1. PtMn (P4/mmm): optB88-vdW (remark: not the ground state) electronic density of states near the Fermi level (within about 0.2 eV) 0.506 states/eV per atom, mean carrier speed at the Fermi energy 5.297 10⁵ m/s, spin polarisation near the Fermi level -33.73 %, largest on-site spin moment 3.792 Bohr magnetons [measured: ordered moment 4.3 μB (for Mn, atomically ordered)]
2. half-Heusler FeTiTe: DFT (PBEsol) bulk modulus 163 GPa
3. spinel Cr2ZnSe4: DFT (PBEsol) (remark: doubtful: it includes the strain energy of another functional's geometry) ΔH_f -0.5 eV per atom
4. orthorhombic ordered Ge0.8Si0.2 (Imma, #74), -3% equibiaxial strain in (010), other strain components zero: mBJ calculated band gap 0.7 eV [measured: unstrained Ge0.8Si0.2 (diamond, random alloy, Fd-3m): band gap 0.85 eV (300 K)]
5. tetragonal ordered Ge0.5Si0.5O2 (I-4, #82), +2.4% equibiaxial strain in (110), other strain components zero: PET-OMat-S (machine-learned potential) strain energy 4.698 meV/atom, average in-plane stress (tensile positive) 1.879 GPa
6. Hg6S3Se2Te (P3m1), on the lattice of Cd6S3Se2Te: DFT (PBE) mean NN distance 2.623 Å, mean distance d_avg of the 4 nearest atoms from the Hg site 2.662 Å
7. orthorhombic ordered W0.25Mo0.75Se2 (Pmm2, #25), -2.4% biaxial strain parallel to (010): rev-vdW-DF2 strain energy 17.21 meV/atom, average in-plane stress (tensile positive) -5.644 GPa
8. trigonal ordered Si0.5Ge0.5 (P3m1, #156), uniaxially strained by +1% along [0001]: DFT (PBE) calculated band gap 0.5 eV [measured: Si0.5Ge0.5 (alloy, amorphous): optical gap 1.43 eV (film, hydrogenated a-Si,Ge:H, about 50 at.% Ge, magnetron sputtered, Tauc plot)]